Simulation summary

DFT (r2SCAN) run on LaRhHg intermetallic [P-62m, #189], (10-10)-oriented surface finished: work function = 3.1 eV
DFT (r2SCAN) run on Al17O21N3 [P1] finished: bulk modulus = 223 GPa
DFT (r2SCAN) run on wurtzite-derived Mg2SbN3 [Cmc21] finished: density = 4.35 g/cm³, energy above competing phases = -14 meV/atom, cohesive energy = 3.92 eV/atom
hybrid DFT (HSE06) run on copper gallium aluminum telluride Cu2GaAlTe4 [I-4, #82] finished: calculated least direct gap = 1.66 eV [lab value: Cu2GaAlTe4 (alloy, I-42d): band gap 1.45 eV (nanostructure)]
derived from the RPA on the volume (on r2SCAN's orbitals) run on indium telluride In2Te [P4/nmm, #129] finished: density by the RPA = 6.66 g/cm³ [lab value: In2Te (phase not stated): density 6.47 g/cm³]
DFT (r2SCAN) run on zirconium manganese phosphide Zr2Mn4P3 [P-62m, #189] finished: magnetic moment = 0.0 μB/atom
DFT (r2SCAN) run on CaZnPb intermetallic [P63/mmc, #194] finished: shear modulus = 29 GPa, Young's modulus = 70 GPa
DFT (r2SCAN) run on rutile SnO2(110) surface [P42/mnm, #136] finished: ionization potential = 7.7 eV [lab value: SnO2 (rutile, P42/mnm): ionisation energy 8.5 eV]
DFT (r2SCAN) run on K6Si2OS6 [P21/c, #14] finished: formation energy = -1.6 eV/atom
r2SCAN+rVV10 run on Zn3Te2Se(33-1) surface [Cc, #9] finished: surface energy = 0.5 J/m2
diffusion Monte Carlo on cohesion (with LDA's fixed nodes) run on zinc-blende BN finished: cohesive energy by diffusion Monte Carlo = 6.83 eV per atom [lab value: cohesive energy 6.7 eV per atom (zincblende)]
DFT-PBEsol run on Fe7Al12 [P-1], (01-1) surface finished: work function = 4.3 eV